1T-VS2 in P-3m1, [11-20], [0001] shear strain component = +3.38%
functional: PBEsol+SOC
net magnetization: 0.18 μB per atom

BiSBr in P21/m, (100) plane strained biaxially by +1.6%, remaining dimensions unchanged
functional: GW (G0W0 from PBE)
calculated bandgap: 2.27 eV
measured: unstrained BiSBr (Pnma): band gap 1.95 eV (experimental value quoted from Springer Materials)

YInSTe in R3m
functional: PBEsol
Debye temperature from elastic constants: 192.9 K

ScZnAlO4 in R3m, +2.4% strain along [0001], no Poisson relaxation
functional: rVV10
calculated Eg (direct): 2.784 eV

HfAuIn in F-43m
functional: r²SCAN
volume: 22.1 A^3/atom

La3LuCo4Si4 in I4mm
functional: r²SCAN
ρ: 6.644 g/cm^3
mean nearest-neighbour (NN) spacing: 2.510 Å
cell parameter a: 5.482 Å
unit-cell parameter c: 15.63 Å
mean nearest-neighbour (NN) distance of lanthanum for a coordination number of 8: 3.089 Å
mean nearest-neighbour (NN) distance of lutetium for a coordination number of 8: 2.851 Å

FrScS2 in P63/mmc
functional: r²SCAN
lowest ω_opt(Γ) (< 0 if imaginary): 36.62 cm⁻¹
average ε∞: 5.485
static refractive index n(0) averaged over directions: 2.342
refractive index difference ne − no: -0.158

stannite Cu2HgGeS4 in I-42m
functional: PBEsol
heat of formation: -0.34 eV per atom